First-principles data

ZrHfSc2N4 (P4/mmm), 2/2 superlattice by DFT (PBEsol) -> volume per atom 11.3 A^3/atom
MoNbCN (P-3m1), 2/2 superlattice by DFT (PBEsol) -> volume per atom 10.5 A^3/atom
NbTaB4 (P6/mmm), 2/2 superlattice by BEEF-vdW -> volume per atom 9.3 A^3/atom
GaInAs2 (P3m1), 3/3 superlattice by HSE06 hybrid DFT -> volume per atom 25.6 A^3/atom
Sr2Mg2BiSb (P4/nmm), 2 + 2 superlattice by PET-OMat-S (machine-learned potential) -> volume per atom 30.9 A^3/atom
3R-NbSe2 by rVV10 -> volume per atom 22.8 A^3/atom [experiment: volume = 21.62 Å³/atom (diffraction)]
Cu2Ni2NbTi (P-3m1) by r2SCAN meta-GGA -> volume per atom 12.9 A^3/atom
SnHgSe (Cmme) by PET-OMat-S (machine-learned potential) -> volume per atom 29.2 A^3/atom
D022 Al3Ti by MS0 -> volume per atom 15.8 A^3/atom
Cu2BeSiSe2S2 (Amm2), 3/3 superlattice by DFT (PBEsol) -> volume per atom 17.9 A^3/atom
WTaS4 (R3m), 2/2 superlattice by r2SCAN+D3(BJ) -> volume per atom 18.6 A^3/atom
TiGeO4 (I41/amd) by HSE06 hybrid DFT -> volume per atom 10.4 A^3/atom
MnCrB2 (I-4m2), 1 + 1 superlattice by MACE-MPA-0 (machine-learned potential) -> volume per atom 8.1 A^3/atom
Ga2Pt4VZr (P-3m1), 2/2 superlattice by r2SCAN meta-GGA -> volume per atom 16.3 A^3/atom
FeMoTa2 (P4/mmm) by DFT (PBEsol) -> volume per atom 15.1 A^3/atom
AlB2-type YB2 by r2SCAN meta-GGA -> volume per atom 12.1 A^3/atom [experiment: volume = 11.98 Å³/atom (diffraction)]
Pt8CeLa (P4/mmm), 1/1 superlattice by SevenNet-l3i5 (machine-learned potential) -> volume per atom 19.4 A^3/atom
MoCrB3 (Amm2), 1/1 superlattice by DFT (PBEsol) -> volume per atom 8.5 A^3/atom
Pb2Si5Ge5 (P-1), 2 + 2 superlattice by DFT (PBEsol) -> volume per atom 24.0 A^3/atom
MgCdTe2 (P-3m1), 1 + 1 superlattice by MS2 -> volume per atom 26.7 A^3/atom
MoN2 (P-6m2) by DFT (PBEsol) -> volume per atom 9.3 A^3/atom
Ta8CuAuGa2 (P4212), 2 + 2 superlattice by DFT (PBEsol) -> volume per atom 16.7 A^3/atom
HfZrNb4N2 (P4mm), 1 + 1 superlattice by PET-OMAD-S (machine-learned potential) -> volume per atom 14.8 A^3/atom
Cd3Mg3SeSTe4 (Cm), 1/1 superlattice by DFT (PBEsol) -> volume per atom 30.4 A^3/atom